With PBEsol, we obtain for Mo3Si4C7 in R3m (at 7.5 GPa) a V/N of 11 A^3/atom. With SevenNet-0+D3(BJ) (machine-learned potential), we obtain for Ga4Al3As7 in #5 (C2 ordering, 48% unlike pairs) a V/N of 23 A^3/atom. Calculations on C2H7ClN4O4S in #2 with MACE-MPA-0+D3(BJ) (machine-learned potential) yield a V/N of 11 A^3/atom. Experiment gives it a volume of 11.04 Å³/atom (295 K, diffraction). Calculations on hexagonal TaB2 (biaxial ε_∥ = -1.5%, (10-10) plane) with r2SCAN yield a V/N of 9 A^3/atom. In experiments on unstrained TaB2 (P6/mmm), the volume is 8.81 Å³/atom (diffraction). With PBEsol, we obtain for LiLa2FeO6 in #148 (biaxial ε_∥ = -3%, (11-20) plane) (remark: not the ground state) a V/N of 11 A^3/atom. With rev-vdW-DF2, we obtain for HfClI3 in P63mc (remark: doubtful: two programs disagree under rev-vdW-DF2) a V/N of 45 A^3/atom. Calculations on Na2SeS in #186 (biaxial ε_∥ = +0.8%, (10-10) plane) with r2SCAN yield a V/N of 24 A^3/atom. With PET-OMat-S (machine-learned potential), we obtain for Mn4VFeGe2N2 in #97 a V/N of 11 A^3/atom. With r2SCAN, we obtain for FeIr3Ni2 in Cmmm a V/N of 13 A^3/atom. Calculations on Sc4SnBiTe2 in #10 with PBEsol yield a V/N of 25 A^3/atom. With PBEsol, we obtain for B2 SrO a V/N of 15 A^3/atom. As measured, SrO (Fm-3m) has a volume of 17.18 Å³/atom (diffraction). With SevenNet-l3i5 (machine-learned potential), we obtain for Al2PbZrO6 in #146 (R3 ordering, 23% unlike pairs) a V/N of 12 A^3/atom. With PET-MAD-S 1.6 (machine-learned potential), we obtain for CdAlH5 in #71 a V/N of 10 A^3/atom. With HSE06, we obtain for NiAlSn in #216 a V/N of 17 A^3/atom. Calculations on LaFeO3 in #127 with PBEsol (remark: doubtful) yield a V/N of 11 A^3/atom. In the lab, LaFeO3 (Pnma) shows a volume of 12.14 Å³/atom (275 K, diffraction). With PBEsol, we obtain for CsScSe2 in #71 (external pressure of 8 GPa) a V/N of 27 A^3/atom.